Computed values

Calculations on Pb substituting for In (site 1 of 3) in Rh4NiIn5 in P4/mmm (1 in 20) with SOGGA11 yield a density of electronic states g(E) within roughly 0.4 eV on either side of the Fermi level of 0.460 states/eV per atom.
Calculations on Rh_Cu in 2H delafossite copper(I) aluminate (doped with 25% rhodium) with DFT (r2SCAN) (remark: doubtful) yield a net spin magnetic moment per cell of 0.313 Bohr magnetons and a max. atomic spin moment ms of 0.253 Bohr magnetons.
Calculations on Sb_Te (next to 1 Cd and 3 Zn) in ZnCd2MgTe4 in R3m, rhombohedral (1 out of 16) with PBEsol+D3(BJ) (remark: doubtful) yield a net spin magnetic moment per cell of 0.210 Bohr magnetons and a max. atomic spin moment ms of 0.057 Bohr magnetons.
With hybrid DFT (HSE06), we obtain for Sn_In in InZn2Ca2 in P4/mbm, tetragonal (1 out of 6) (remark: doubtful: it includes the strain energy of another functional's geometry) an energy of substitution of -0.24 eV.
Calculations on La_Sr (site 2 of 2) in Al2NbSr3O9 in P-3m1, trigonal (doped with 11.1% lanthanum) with BLYP yield a density of electronic states g(E) within roughly 0.4 eV on either side of the Fermi level of 0.325 states/eV per atom.
Calculations on RuIr3 in P-6m2 with DFT (r2SCAN) yield a density of electronic states g(E) within roughly 0.4 eV on either side of the Fermi level of 0.993 states/eV per atom.
With DFT (r2SCAN), we obtain for In substituting for V in B2 VRu in Pm-3m (12.5% In) a density of electronic states g(E) within roughly 0.4 eV on either side of the Fermi level of 0.918 states/eV per atom, a degree of spin polarisation around EF of 59.19 %, a net spin magnetic moment per cell of 5.31 Bohr magnetons and a max. atomic spin moment ms of 1.103 Bohr magnetons.
With DFT (LDA), we obtain for the (110) surface of Hg2SeTe in I-42d (9.0 Å film) (remark: doubtful: it includes the strain energy of another functional's geometry) a surface energy of 0.27 J/m².
With rVV10, we obtain for a two-dimensional structure of GaIn3Se4 in Cm, monoclinic (N = 2 layers) a calculated lowest direct band-gap energy E_dir of 0.830 eV.
Calculations on Al3NiY(010) surface in Pnma, orthorhombic (d_slab = 8.0 Å) with DFT (LDA) yield a calculated electronic band gap of 0.00 eV.
With r2SCAN+D3(BJ)-ATM, we obtain for hafnium dioxide in P4_2/nmc, tetragonal a volume of 11.0 A^3/atom. Measurements on HfO2 (P21/c) find a volume of 11.53 Å³/atom (diffraction).
Calculations on Sr_K in potassium tetraoxorhenate(VII) in C2/c, monoclinic (1 out of 4) with DFT-PBEsol (remark: doubtful: the moment doesn't fit the electron count, so bands are partly filled on this k-mesh) yield a net spin magnetic moment per cell of 0.720 Bohr magnetons and a max. atomic spin moment ms of 0.087 Bohr magnetons.
Calculations on the (110) surface of ZrPbO4 in I41/a (5.5 Å film) with SOGGA yield an ionization potential (IP) of 5.82 eV.
With r2SCAN+D4, we obtain for In substituting for Mg in MgZn2S2Se in Cm (1 in 6) (remark: doubtful: the moment doesn't fit the electron count, so bands are partly filled on this k-mesh) a net spin magnetic moment per cell of 0.889 Bohr magnetons and a max. atomic spin moment ms of 0.223 Bohr magnetons.
Calculations on Y3La3PSb5 in P1, triclinic with hybrid DFT (HSE06) (remark: doubtful: it includes the strain energy of another functional's geometry) yield a mixing enthalpy with respect to C2/m La6PSb5 and C2/m Y6PSb5 of 13.47 meV/atom.
With hybrid DFT (HSE06), we obtain for the (001) surface of Ca2PtAs2 in C2/m (9.6 Å film) (remark: doubtful: it includes the strain energy of another functional's geometry) a surface energy of 0.64 J/m².
Calculations on H_O (4-fold site) in Cu3NiO6 in Cmmm, orthorhombic (1 out of 18) with DFT (r2SCAN) (remark: doubtful) yield an energy of substitution of 1.43 eV.
With PBEsol+DMFT, we obtain for FeRbCs2F6(110) surface in Fm-3m, cubic (d_slab = 6.5 Å) a largest long-lived d-shell local moment in the paramagnetic state of 4.810 Bohr magnetons and a largest instantaneous d-electron local moment of 4.828 Bohr magnetons.
With PET-OMAD-S (machine-learned potential), we obtain for the (101) surface of Hf2Ti4In2C in I4/mmm (9.8 Å film) a surface energy of 1.59 J/m².
Calculations on NiPt7Sn8 in P-3m1 with hybrid DFT (HSE06) (remark: doubtful: it includes the strain energy of another functional's geometry) yield a mixing enthalpy with respect to P63/mmc PtSn and P63/mmc NiSn of -1.001 meV/atom.
Calculations on Al3IrHf3Si2(10-10) surface in P-62m, hexagonal (d_slab = 17.0 Å) with DFT (r2SCAN) yield a density of electronic states g(E) within roughly 0.2 eV on either side of the Fermi level of 0.528 states/eV per atom.
With M05-2X, we obtain for a neutral S-on-Pt antisite (site 2 of 3) in SnPt3S4Se4 in P3m1 (48-atom cell) (remark: doubtful) a calculated widest DOS gap near the Fermi level EF of 2.683 eV and a calculated energy gap between occupied and unoccupied states of 2.683 eV.
With DFT (r2SCAN), we obtain for V_Tl⁰ in TiTl2LiCl6 in R-3, rhombohedral (40-atom supercell) (remark: doubtful) a density of electronic states g(E) within roughly 0.4 eV on either side of the Fermi level of 0.204 states/eV per atom.
With hybrid DFT (HSE06), we obtain for P_O (next to 1 Ge and 1 Hf) in HfSr3Ge2O9 in P-3m1, trigonal (1 out of 27) an energy of substitution of 7.81 eV.
With vdW-DF-cx, we obtain for Pd_i⁰ in Sn2AuPd3Sb6 in R-3, rhombohedral (24-atom supercell, elemental reference states) (remark: doubtful: it includes the strain energy of another functional's geometry) a formation energy E_f of 0.50 eV.
With WC, we obtain for AuPdV in C2/c, monoclinic a density of electronic states g(E) within roughly 0.4 eV on either side of the Fermi level of 0.799 states/eV per atom.
Calculations on the (010) surface of Pt2Au2Cu3 in P-1 (10.7 Å film) with DFT-PBEsol yield a density of electronic states g(E) within roughly 0.2 eV on either side of the Fermi level of 0.458 states/eV per atom.
Calculations on Al_Sc⁰ in Al3AgSc3Ge2 in P31m, trigonal (27-atom supercell, elemental reference states) with DFT (r2SCAN) yield a formation energy E_f of 2.39 eV.
With r2SCAN+SOC, we obtain for a neutral Sn-on-Pd antisite in Sc3Pd2NiSn3 in P-62m (27-atom cell) a density of electronic states g(E) within roughly 0.4 eV on either side of the Fermi level of 0.446 states/eV per atom.
With PET-OMat-S (machine-learned potential), we obtain for Ga substituting for Zr in AlB2-type ZrB2 in P6/mmm (1 in 8) an energy of substitution of 5.21 eV.
Calculations on TiSnO4 in I41md with r2SCAN0 (remark: doubtful: it includes the strain energy of another functional's geometry) yield a mixing enthalpy with respect to P42/mnm SnO2 and P42/mnm TiO2 of 40.83 meV/atom.
Calculations on a neutral S vacancy (2-fold site) in AuSbS2 in P-1 (32-atom cell) with hybrid DFT (HSE06) yield a calculated widest DOS gap near the Fermi level EF of 1.509 eV and a calculated energy gap between occupied and unoccupied states of 1.509 eV.